We ran r²SCAN on GdBaB3C3 (Cmce) and found that its atomic volume is 14.4 Å³ per atom.
We ran r²SCAN on BiO2 (C2/c) and found that its atomic volume is 14.3 Å³ per atom. As measured, it has a volume of 13.98 Å³/atom (diffraction).
We ran r²SCAN on BaB2C2 (P4/mbm) and found that its atomic volume is 13.3 Å³ per atom.
We ran r²SCAN on AgGe10O16 (C2) and found that its atomic volume is 11.7 Å³ per atom.